Calculated properties

Q: What does PBE give for rock-salt CaO (Fm-3m) (+2% biaxial strain in the (001) plane)?
A: The volume per atom is 15 Å^3/atom.
Experimentally, unstrained CaO (Fm-3m) has a volume of 13.92 Å³/atom (298 K, diffraction).

Task: estimate the SCAN result for TiOF (R-3m) ((0001) plane strained biaxially by -1%).
Answer: electronic DOS in a window of about ±0.2 eV centered on the Fermi energy 0.637 states/eV per atom, near-EF spin polarization 100 % and highest spin moment of any atom 0.955 μB

Q: What does GFN1-xTB (tight binding) give for ordered Si0.375Ge0.625 (Pm)?
A: The volume per atom is 23 Å^3/atom.

Task: estimate the MACE-MPA-0 (machine-learned potential) result for TiMoSi2 (Pmm2) ((001) plane strained biaxially by -1.5%) (remark: doubtful: it relaxed to a cell whose proportions differ from the given one's by over 8%).
Answer: E(ε) − E(0) 6.255 meV atom⁻¹ and ⟨σ∥⟩ (tension positive) -4.380 GPa

Task: estimate the optB88-vdW result for CdSnS2 (P-6m2).
Answer: volume per atom 31 Å^3/atom

Q: What does PET-MAD-S 1.6 (machine-learned potential) give for Sb4N3F3 (C2/m)?
A: The volume per atom is 16 Å^3/atom.

Task: estimate the PET-MAD-S 1.6 (machine-learned potential) result for D022 ZrAl3 (I4/mmm) (remark: without LO-TO splitting).
Answer: highest-frequency Γ mode without LO–TO splitting 332 1/cm

Task: estimate the PET-OMat-S (machine-learned potential) result for RuRhCo2 (Cmmm) (+1.6% biaxial strain in the (001) plane, other dimensions held).
Answer: E(ε) − E(0) 8.527 meV atom⁻¹ and ⟨σ∥⟩ (tension positive) 6.624 GPa

Q: What does PBEsol give for PtFe3 (P4/mmm) (using the MnFe3 cell parameters)?
A: The electronic DOS in a window of about ±0.2 eV centered on the Fermi energy is 1.303 states/eV per atom, the mean Fermi speed is 2.496 10⁵ m/s, the near-EF spin polarization is -15.34 % and the highest spin moment of any atom is 2.106 μB.
Experiment gives unstrained PtFe3 (Cu3Au type, Pm-3m) an ordered moment of 2.7 μB (for Fe, 4.2 K, atomically ordered).

Q: What does PET-OMat-S (machine-learned potential) give for cubic PbHfO3 (Pm-3m)?
A: The polycrystalline longitudinal elastic wave velocity vl is 5.302 km/s, the S-wave velocity of the polycrystalline material is 2.949 km/s and the Debye temperature (elastic) is 402.6 K.

Task: estimate the PBEsol result for Cs2Pb2Cl3Br3 (P-4m2) (P = 2 GPa).
Answer: volume per atom 35 Å^3/atom

Q: What does PBEsol give for Ti2TaAl5 (Pmm2)?
A: The volume per atom is 16 Å^3/atom.